DFT results

We ran vdW-DF2 on Mg6ZrO8 [Fm-3m] and found that its lowest zone-centre optic mode frequency (negative when imaginary) is 131.6 cm⁻¹. We ran DFT-r2SCAN on SrLa2Se4 [Fd-3m] (remark: without LO-TO splitting) and found that its top zone-centre optical mode is 183 cm⁻¹. We ran DFT-PBEsol on In3GaSb4 [P-4m2] and found that its E_f is -0.1 eV per atom. When cubic Ti₃Si [Pm3̄n, cubic] is calculated with DFT-r2SCAN (remark: without LO-TO splitting), the top zone-centre optical mode is 338 cm⁻¹. When orthorhombic V₂CSi [Pmn2₁, orthorhombic] (at the lattice parameters of Mo₂CSi) is calculated with HSEsol+SOC, the near-Fermi-level density of states (DOS, window half-width ≈ 0.2 eV) is 0.358 states/eV per atom. When tetragonal BeZnGe₂N₄ [I4̄, tetragonal] is calculated with DFT-r2SCAN, the V/N is 10 Å^3/atom. We ran DFT-PBEsol on hexagonal Y₂ScGa₆ [P6/mmm, hexagonal] and found that its lowest zone-centre optic mode frequency (negative when imaginary) is 25.99 cm⁻¹. We ran DFT-PBEsol on theta-Al₂O₃ (ε_[010] = -0.5%, uniaxial) (remark: without LO-TO splitting) and found that its top zone-centre optical mode is 818 cm⁻¹. Experiment gives unstrained Al2O3 (corundum, R-3c) a highest zone-centre phonon of 751 cm⁻¹ (ceramic, Raman backscattering). We ran vdW-DF-cx on tetragonal YCoSi [P4/nmm, tetragonal] and found that its net magnetic moment μ is 0.0 μB per atom. We ran rev-vdW-DF2 on hexagonal WMoS₄ [P6̄m2, hexagonal] (remark: without LO-TO splitting) and found that its top zone-centre optical mode is 460 cm⁻¹. When monoclinic Zr₂TiS₃H₃Br₃ [Cm, monoclinic] is calculated with r²SCAN+D3(BJ) (remark: without LO-TO splitting), the top zone-centre optical mode is 1329 cm⁻¹. When cubic V₂MoCr [F4̄3m, cubic] (+3% isotropic strain within the (001) plane) is calculated with DFT-HSE06, the lowest zone-centre optic mode frequency (negative when imaginary) is 225.1 cm⁻¹. We ran BEEF-vdW on orthorhombic Ta₂PtPd [Amm2, orthorhombic] and found that its V/N is 17 Å^3/atom. We ran DFT-r2SCAN on tetragonal Ti₂AlRh [P4/mmm, tetragonal] (remark: without LO-TO splitting) and found that its top zone-centre optical mode is 367 cm⁻¹. We ran DFT-PBEsol on tetragonal SrBa₃S₄ [P4/mmm, tetragonal] (remark: without LO-TO splitting) and found that its top zone-centre optical mode is 247 cm⁻¹. When tetragonal Ca₂IrZnC [P4/mmm, tetragonal] is calculated with PET-OMat-S (machine-learned potential), the V/N is 20 Å^3/atom.